Simulation summary

Task: estimate the r²SCAN result for a (11-20)-oriented surface of wurtzite InP (6.3 Å thin film).
Answer: E_surf 0.70 J/m2
In the lab, InP (F-43m) shows a surface energy of 0.86 J/m² ((110) face, fracture surface energy).

Task: estimate the LDA result for HfZrBr4Cl4 (P2).
Answer: cell volume per atom 27.4 A^3/atom

Q: What does PBEsol give for SrSn2Pb (P4/mmm)?
A: The calculated E_gap is 0.00 eV.

Task: estimate the AM05 result for K4AgAuP2 (C2/m) (remark: doubtful: it includes the strain energy of another functional's geometry).
Answer: heat of formation -0.38 eV/atom

Task: estimate the PBE+D3(BJ) result for clinocervantite (SbO2).
Answer: calculated minimum direct band gap 2.415 eV
As measured, SbO2 (Pna21) has a band gap of 3.26 eV (powder, UV-vis absorption at room temperature).

Task: estimate the PBEsol result for Sc5InO9 (Cm).
Answer: calculated E_gap 3.33 eV

Task: estimate the PBEsol result for the neutral As vacancy (V_As) (next to 3 Ga and 1 In) in In4Ga2P3As3 (Cm) (36-atom supercell, referenced to the pure elements) (remark: doubtful).
Answer: E_f 2.54 eV

Task: estimate the PBE result for a (001) film of MoPt2 (about 12 Å thick).
Answer: calculated E_gap 0.00 eV

Task: estimate the PBE+D3(BJ) result for a sheet of HfZrTaSe6 (P312) (layer count 2).
Answer: cleaving energy 0.52 J/m2

Task: estimate the PBE result for a neutral Hf-on-Ti antisite defect (Hf_Ti) (site 2 of 2) in HfTi3O8 (Immm) (36-atom supercell, referenced to the pure elements).
Answer: E_f -0.97 eV

Q: What does BLYP give for the (110) surface of Ta (Im-3m) (9.3 Å film)?
A: The electron work function is 4.33 eV.
In the lab, it shows a work function of 4.74 eV (single crystal, (110) face, value recommended in a review of measurements).

Task: estimate the vdW-DF-cx result for a (11-20)-oriented surface of InGaSb2 (P3m1) (6.8 Å thin film) (remark: doubtful: it includes the strain energy of another functional's geometry).
Answer: E_surf 0.49 J/m2

Task: estimate the PBEsol result for a neutral Si vacancy in zinc-blende SiGe (F-43m) (54-atom cell, Si-rich) (remark: doubtful).
Answer: E_f 2.06 eV

Q: What does PET-MAD-S 1.6 (machine-learned potential) give for Sn4SeS3 (Pm-3m)?
A: The heat of formation is -0.41 eV/atom.

Q: What does r²SCAN give for O incorporated on the N sublattice (O_N) (site 2 of 3) in HfTi4N5 (R-3m) (5% O doping)?
A: The density of electronic states g(E) within roughly 0.4 eV on either side of the Fermi level is 0.387 states/eV per atom.

Task: estimate the r²SCAN result for N incorporated on the C sublattice (N_C) (next to 1 Si and 3 Ti) in TiSi2C3 (P63mc) (5.56% N doping) (remark: doubtful: the moment doesn't fit the electron count, so bands are partly filled on this k-mesh).
Answer: total magnetization of the cell 0.752 μB and maximum local spin moment 0.164 μB